LDA gives Al2O3 [R3m] (remark: doubtful: it includes the strain energy of another functional's geometry) a formation energy of -3.35 eV per atom. In the lab, Al2O3 (rhombohedral, R-3c) shows a formation enthalpy of -1675.7 kJ/mol (298 K).

r²SCAN gives CuGaSiO4 [I2_12_12_1] (P = 3 GPa) a calculated band gap of 0.75 eV.

optB88-vdW predicts that AuGaSSe [P-6m2] (remark: doubtful: it includes the strain energy of another functional's geometry) has a formation energy of -0.15 eV per atom.

PBE+D3 gives In2GaAlSb4 [Pmm2] (remark: doubtful: the gap is so narrow that the bands may be crossed or inverted) a calculated band gap of 0.07 eV.

GFN1-xTB (tight binding) predicts that ordered InAs0.75P0.25 [P-43m] (ε_biax = +1.6% in the (001) plane) has an energy relative to the unstrained cell of 2.048 meV/atom and a mean in-plane stress, positive in tension of 0.778 GPa.

rev-vdW-DF2 predicts that 1T-SnSSe has a volume of 25.1 Å³ per atom.

PBE gives YAlN2 [C2/m] a formation energy of -1.29 eV per atom.

SevenNet-l3i5 (machine-learned potential) predicts that CaPd2ZrSn2 [R3m] has an elastic constant C44 of 21.78 GPa, a Poisson's ratio (Hill average) of 0.366, a longitudinal speed of sound in a polycrystal of 3.996 km/s, a transverse speed of sound in a polycrystal of 1.835 km/s and an elastic Debye temperature of 214.2 K.

WC predicts that Co2Cu2InGa [P-6m2] has a net magnetic moment of 0.33 μB per atom.

MACE-MPA-0 (machine-learned potential) gives AlTaO4 [Cmc2_1] a formation energy of -2.88 eV per atom.

PBEsol gives MoNiSi [F-43m] (keeping the NbNiSi lattice) a net magnetic moment of 0.50 μB per atom.

LAK predicts that Pb2SbVO6 [Amm2] (-1% axial strain in the [010] direction) has a net magnetic moment of 0.17 μB per atom.

LDA gives wurtzite BN (under uniaxial strain of +3% in the [0001] direction, other dimensions fixed) a static dielectric constant of 6.9. As measured, unstrained BN (phase not stated) has a static permittivity of 7.1.

PET-OMat-S (machine-learned potential) gives Pd2NCl [P-4m2] a bulk modulus of 95 GPa.

PBEsol predicts that TaWZr2Si4 [Pmmm] (at 2.5 GPa) has a density of states within about 0.2 eV of the Fermi level of 0.571 states/eV per atom.

PBE predicts that Ba2SnTiO6 [Amm2] (remark: without LO-TO splitting) has a highest zone-center phonon frequency of 653 cm⁻¹.

LDA predicts that tetragonal HfO2 has a volume of 10.6 Å³ per atom. In experiments on HfO2 (P21/c), the volume is 11.53 Å³/atom (diffraction).

r²SCAN gives TaW2Mo3C6 [P3m1] (+1.5% (0001) biaxial strain, out-of-plane dimension fixed) a calculated band gap of 0.00 eV.

HSEsol gives Sr2CaO3 [P-3m1] (ε_biax = +1.2% in the (0001) plane) a calculated smallest direct gap of 4.991 eV.

r²SCAN predicts that TiSi2O6 [C2] has a formation energy of -3.10 eV per atom.

PBEsol gives Cs2SnGeBr6 [P4/m] (+0.8% biaxial strain in the (100) plane) an energy relative to the unstrained cell of 0.510 meV/atom and a mean in-plane stress, positive in tension of 0.309 GPa.

PBE+D3(BJ) predicts that WMoS3Se [P3m1] (ε_biax = -1% in the (0001) plane) has a lattice constant a of 3.148 Å, a lattice constant c of 24.62 Å, a density of 7.153 g/cm³, a mean distance to the nearest neighbour of 2.429 Å, a shortest distance from W to its first shell of neighbours of 2.406 Å and a longest distance from W to its first shell of neighbours of 2.407 Å.

CHGNet 0.3.0 (machine-learned potential) predicts that HfZrGeO6 [P3m1] has a shear modulus (Hill average) of 66.70 GPa, a Young's modulus (Hill average) of 183.3 GPa, an elastic constant C11 of 317.0 GPa, an elastic constant C12 of 187.7 GPa, an elastic constant C13 of 219.6 GPa and an elastic constant C33 of 302.6 GPa.

PBEsol gives akimotoite (MgSiO3) a density of 3.767 g/cm³, a mean distance to the nearest neighbour of 1.818 Å, a lattice constant a of 4.748 Å, a lattice constant c of 13.60 Å and a shortest distance from Mg to another atom of 1.997 Å. In experiments on it, the density is 3.807 g/cm³ (ilmenite, 298 K) and a = 4.72, c = 13.52 Å (ilmenite).